DFT results

| Compound | Symmetry | Case | Functional | Remark | Result | measured |
|---|---|---|---|---|---|---|
| Sc10InGaN12 | C2/m | - | revTPSS | - | theoretical VBM–CBM gap 0.44 eV | - |
| ordered Sc₀.₅Ga₀.₅YN₂ | #6 | - | PBEsol | - | low-frequency dielectric constant 15.5 | - |
| C1b MnPtSb | - | (110) surface plane, t_film = 8.8 Å | r2SCAN | - | total magnetic moment per atom 1.39 μB per atom | - |
| Mg1 O6 V2 | #12 | (110) surface plane, t_film = 9.8 Å | PBEsol | - | valence band maximum below the vacuum level 7.44 eV | - |
| norsethite BaMgC₂O₆ | #166 | - | r2SCAN | - | cell volume per atom 12.1 Å^3/atom | volume 12.21 Å³/atom (diffraction) |
| Lu1 N3 Sc2 | #71 | (010) surface plane, t_film = 6.9 Å | MACE-MPA-0+D3(BJ) (machine-learned potential) | - | surface energy per unit area 1.77 J m-2 | - |
| Fe1 S4 Ti2 | #12 | - | PET-OMat-S (machine-learned potential) | - | ΔE_f -1.14 eV/atom | - |
| Ge1 Nb1 Si3 W1 | #38 | (010) surface plane, t_film = 9.2 Å | PBEsol | - | surface energy per unit area 2.26 J m-2 | - |
| In3 O6 Ti1 | #146 | - | PBE+rVV10L | doubtful | density of states within about 0.4 eV of the Fermi energy 0.283 states/eV per atom; spin polarization around the Fermi energy 36.55 % | - |
| FeB-type TiSi | - | (100) surface plane, t_film = 13.1 Å | r2SCAN | - | density of states within about 0.2 eV of the Fermi energy 0.481 states/eV per atom | - |
| wurtzite ZnSe | P63mc | - | revPBE+D3(BJ) | doubtful: it includes the strain energy of another functional's geometry | ΔE_f -0.62 eV/atom | ZnSe (F-43m): formation enthalpy -159.1 kJ/mol (298 K) |
| Cr1 O4 Ta1 | #65 | (100) surface plane, t_film = 9.8 Å | PET-OMat-S (machine-learned potential) | - | surface energy per unit area 2.00 J m-2 | - |
| Al6 S1 Se3 Te2 | - | two-dimensional structure | PBE | doubtful | valence band maximum below the vacuum level 5.65 eV | - |
| scheelite-type PbWO4 | I41/a | (001) surface, 11.9 Å film | MS2 | - | valence band maximum below the vacuum level 7.16 eV | - |
| RuNi3 | Pmmn | (100) surface, 4.1 Å film | optB88-vdW | doubtful: it includes the strain energy of another functional's geometry | surface energy per unit area 2.27 J m-2 | - |
| F2 H1 Na1 | #140 | calcium replacing sodium (Ca_Na), sublattice concentration 1/8 | PBEsol | - | theoretical maximum bandgap in the neighbourhood of the Fermi energy 6.473 eV; theoretical energy gap between occupied and unoccupied states 0.000 eV | - |
| Al2 Co1 Ni1 | #4 | (100) surface plane, t_film = 13.7 Å | r2SCAN | - | theoretical VBM–CBM gap 0.00 eV | - |
| Al3 Ga2 In1 N6 | #156 | cadmium replacing gallium (Cd_Ga) (site 2 of 2), sublattice concentration 1/6 | LDA | doubtful | total magnetization of the cell 0.250 Bohr magnetons; maximum local spin moment 0.056 Bohr magnetons | - |
| C2 Mn1 Nb1 | #194 | - | MACE-MPA-0 (machine-learned potential) | - | ΔE_f -0.02 eV/atom | - |
| Sn3C2Ge | I-4m2 | neutral Sn vacancy (2-fold site), 30-atom cell | LDA | - | density of states within about 0.4 eV of the Fermi energy 0.249 states/eV per atom | - |
| ordered In₀.₅Ga₀.₅P | #156 | (11-20) surface plane, t_film = 6.1 Å | PBE | - | valence band maximum below the vacuum level 5.52 eV | - |
| ordered W₀.₅Mo₀.₅O₃ | #6 | - | PBE | doubtful: it includes the strain energy of another functional's geometry | ΔE_f -1.99 eV/atom | - |
| WMo3O12 | Cm | sheet, 2 layers | HSE06@PBE | doubtful | valence band maximum below the vacuum level 9.77 eV | - |
| Ga1 P1 | #156 | oxygen replacing phosphorus (O_P), sublattice concentration 1/18 | MACE-MPA-0 (machine-learned potential) | - | substitutional energy -1.16 eV | - |